Calculated properties

Formula	Symmetry	Case	expt.	Method	Remark	Result
Ga3AsSb2	I-4m2	-	-	BEEF-vdW	-	calculated VBM–CBM gap 0.00 eV
Cu2HgZrSe2Te2	Fmm2	-	-	LDA	-	enthalpy of formation -0.36 eV per atom
ScCo2NiC	P4/mmm	-	-	GGA-PBEsol	-	electronic DOS in a window of about ±0.4 eV centered on the Fermi energy 0.683 states/eV per atom
GaAl4BP6	Cm	-	-	PET-MAD-S 1.6 (machine-learned potential)	-	average volume per atom 19.0 Å3/atom
Cd2Zn3O5	Imm2	-	-	WC	doubtful: it includes the strain energy of another functional's geometry	enthalpy of formation -1.26 eV per atom
CaRuP	P4/nmm	-	-	r²SCAN	-	calculated VBM–CBM gap 0.00 eV
Ba2CdGa2O6	C2/m	-	-	MACE-MPA-0 (machine-learned potential)	-	average volume per atom 16.9 Å3/atom
ReAlSn	P4/nmm	-	-	GGA-PBEsol	-	average volume per atom 16.5 Å3/atom
Pt5AuIn2	I4/mmm	-	-	GGA-PBEsol	-	enthalpy of formation -0.35 eV per atom
Cd2Pb2SnS5	R3m	-	-	r²SCAN	-	calculated VBM–CBM gap 0.94 eV
WNb2Al	P4/mmm	-	-	GGA-PBEsol	-	average volume per atom 16.6 Å3/atom
BaSrAuP	F-43m	-	-	MACE-MPA-0 (machine-learned potential)	-	G_VRH 17.60 GPa; modulus of elasticity (Hill average) 45.07 GPa; elastic stiffness coefficient c11 70.50 GPa; elastic stiffness coefficient c12 16.15 GPa; elastic stiffness coefficient c44 13.06 GPa; Poisson's ratio (Hill) 0.281
LuSb2O4Cl	P4/mmm	(100) plane strained biaxially by +2.4%	-	GGA-PBEsol	-	elastic strain energy 6.612 meV atom⁻¹; avg. in-plane stress (+ = tension) 2.852 GPa
sodium metaborate	Cmc21	+3% uniaxial strain parallel to [010]	unstrained NaBO2 (R-3c): volume = 11.08 Å³/atom (diffraction)	HSE	-	average volume per atom 13.1 Å3/atom
Ti3In	P4/mmm	-	-	r²SCAN	-	enthalpy of formation -0.14 eV per atom
manganese aluminum boride MAB phase	-	under uniaxial strain of +2% in the [100] direction, other dimensions fixed	unstrained Mn2AlB2 (Cmmm): ordered moment = 0.71 μB (for Mn, at 1.6 K, by neutron diffraction)	r²SCAN	-	electronic DOS in a window of about ±0.2 eV centered on the Fermi energy 0.325 states/eV per atom; spin polarization near E_F 58.65 %; maximum local spin moment 0.544 μ_B; elastic strain energy 5.161 meV atom⁻¹; tension-positive uniaxial stress 9.173 GPa